First-principles data

NiTi (P-3), +3.38% shear deformation between [0001] and [1-100]; r2SCAN; average DOS within approximately ±0.4 eV of the Fermi level: 1.079 states/eV per atom; energy relative to the unstrained structure: 2.166 meV atom⁻¹; shear stress σs: 1.564 GPa
Sc3CoRh2Pt6 (C2/m), -3.6% biaxial strain in the (001) plane; LDA; magnetic moment per atom: 0.09 μ_B/atom
Zn3Hg2S4Se (I-4m2); HSE06; calculated minimum direct band gap: 1.283 eV
SnGeS3 (P-31m), cell parameters taken from SnGeSe3; LDA; average DOS within approximately ±0.2 eV of the Fermi level: 0.550 states/eV per atom
Mo2ReSnS8 (Pm); r²SCAN+D3(BJ); formation enthalpy: -0.59 eV per atom
stannite-type Cu2MnSnS4, uniaxial [001] strain of +1%; PBEsol; magnetic moment per atom: 0.60 μ_B/atom [experiment: unstrained Cu2MnSnS4 (I-42m): saturation moment per atom = 0.5875 μB (in a saturating field, 1.4 K, vibrating-sample magnetometry)]
LiAlW2O8 (P-3m1); r2SCAN; formation enthalpy: -2.51 eV per atom
Mn2NiSn (P4/mmm); HISS (remark: doubtful: it relaxed to a cell whose proportions differ from the given one's by over 8%); min. optical phonon freq. at Γ (imag. as negative): 103.5 cm⁻¹
rhombohedral Bi (R-3m), uniaxial [11-20] strain of +1.5%; PBEsol+D3(BJ); calculated electronic band gap: 0.00 eV [experiment: unstrained Bi (R-3m): smallest direct gap = 0.01 eV (semimetal, gap at L point, approximate)]
WRh (Amm2); r2SCAN; formation enthalpy: -0.04 eV per atom
NaCa2Ga4 (Immm), -0.75% isotropic strain within the (100) plane; r2SCAN; maximum first-shell Ca–neighbour separation r_max: 3.992 Å; ε⊥ (normal to the (100) plane): 1.344 %
Pb2SiO4 (Pnma), pressurized to 5 GPa; r2SCAN; cell volume per atom: 14.1 Å3/atom [experiment: Pb2SiO4 (C2) at ambient pressure: volume = 16.01 Å³/atom (diffraction)]
hexagonal ZnTe (P63mc), +3% (11-20) biaxial strain, out-of-plane dimension fixed; HSE06; calculated electronic band gap: 1.76 eV [experiment: ZnTe (P63mc): band gap = 2.3 eV (nanostructure, micro-photoluminescence of single nanowires at room temperature)]
CoNiPt2 (P-1); PBEsol; magnetic moment per atom: 0.84 μ_B/atom
SrCaNI (R-3m); PET-OMat-S (machine-learned potential); bulk modulus K: 45 GPa
Sc4AsO4 (I4/m); MACE-MPA-0 (machine-learned potential); min. optical phonon freq. at Γ (imag. as negative): 52.26 cm⁻¹
Ni3Sn (I4/mmm); r2SCAN; formation enthalpy: -0.11 eV per atom [experiment: Ni3Sn (P63/mmc): formation enthalpy = -97.3 kJ/mol, or -0.252 eV/atom (298 K)]
Cu2CdGeTe4 (Ama2); PBEsol; formation enthalpy: -0.06 eV per atom
C12H16CdN2S8 (C2/m), +1.6% biaxial strain in the (010) plane; rVV10; electron effective mass: 1.66 m_e
Nb2Pt5Al (Pmmm); LDA; average DOS within approximately ±0.2 eV of the Fermi level: 1.029 states/eV per atom
In2PbFeCl6 (R-3), uniaxial [11-20] strain of -0.8%; AM05; average DOS within approximately ±0.2 eV of the Fermi level: 0.756 states/eV per atom; spin polarization around the Fermi energy: -100 %; largest local spin magnetic moment μ_spin: 3.461 Bohr magnetons
Ca2NiO4 (I4/mmm), spins alternating (001) planes; r2SCAN; average DOS within approximately ±0.4 eV of the Fermi level: 0.717 states/eV per atom; largest local spin magnetic moment μ_spin: 0.350 Bohr magnetons; total energy relative to the FM-initialised calculation: -1.77 meV per Ni atom
ScSeF (P63mc); PBEsol; θD from elastic constants: 369.0 K
LiAg3Cd2Ge2S4Se4 (C2); HSE06; ρ: 4.866 g/cm3; ⟨dNN⟩: 2.384 Å; lattice parameter a: 8.206 Å; cell length b: 11.88 Å; unit-cell parameter c: 8.017 Å; conventional unit-cell parameter β: 90.11 °